DFT (LDA) run on Ni9MoAs2 (P4/mmm, No. 123) finished: density of states within about 0.4 eV of the Fermi energy = 1.051 states/eV per atom
DFT-PBEsol run on low cristobalite (silicon(IV) oxide) finished: volume per atom = 14.9 Å³/atom [observed: volume 14.27 Å³/atom (diffraction)]
DFT-r2SCAN run on SrB2PtO6 (R-3, No. 148) finished: electron effective mass m* = 2.36 m_e
DFT-PBEsol run on caesium manganese bromide (CsMnBr3) (P63/mmc, No. 194), +1% biaxial strain parallel to (0001) (remark: not the ground state) finished: theoretical band-gap energy = 0.87 eV